First-principles data

Br₂Hg [P4₂/nmc], (001) in-plane biaxial strain of -1% by HSE06@PBE → theoretical minimum direct band gap 2.417 eV [expt.: unstrained Br2Hg (Cmc21): band gap 3.3 eV]
In2AlP2As [P3m1] by DFT-HSE06 → theoretical minimum direct band gap 1.365 eV
AlInO₃ [P6₃/mmc], external pressure of 4.5 GPa by GW (G0W0 from PBEsol) → theoretical minimum direct band gap 4.673 eV
Ba₂O₆SnZr [P4/mmm], (100) in-plane biaxial strain of +1.5% by HSE06@PBE → theoretical minimum direct band gap 3.971 eV [expt.: unstrained BaZr0.5Sn0.5O3 (alloy, Pm-3m): band gap 4.2 eV (UV-vis diffuse reflectance at room temperature)]
ScInGa2N4 [Pm], +4.5% uniaxial strain along [100] by DFT-PBEsol → theoretical minimum direct band gap 1.191 eV
NiRb₂Te₂ [Immm], +2% [010] uniaxial strain, lateral dimensions fixed by r²SCAN+rVV10 → theoretical minimum direct band gap 0.991 eV
NaLaTi2O6 [Cmmm], on the lattice of NaLaHf2O6 by HSEsol → theoretical minimum direct band gap 2.992 eV
AlInP₂ [R3m] by HSE03 → theoretical minimum direct band gap 1.831 eV [expt.: In0.5Al0.5P (zincblende random alloy, F-43m): smallest direct gap 2.6 eV (film, low-temperature optical absorption)]
MgO₂Zn [P4mm], ε_[001] = -1.5%, uniaxial by HSE06@PBE → theoretical minimum direct band gap 4.690 eV [expt.: MgO2Zn (alloy, P63mc): band gap 4.5 eV (film)]
BiI₃ [P-31m] by DFT-HSE06 → theoretical minimum direct band gap 2.744 eV [expt.: BiI3 (R-3): smallest direct gap 1.96 eV (single crystal, spectroscopic ellipsometry)]
cubic ZrO2 [Fm-3m] by PBE0@PBE → theoretical minimum direct band gap 6.511 eV [expt.: ZrO2 (monoclinic, P21/c): smallest direct gap 5.3 eV (electron energy loss spectroscopy)]
lonsdaleite Si by DFT-HSE06 → theoretical minimum direct band gap 1.742 eV [expt.: Si (diamond, Fd-3m): smallest direct gap 3.4 eV (approximate)]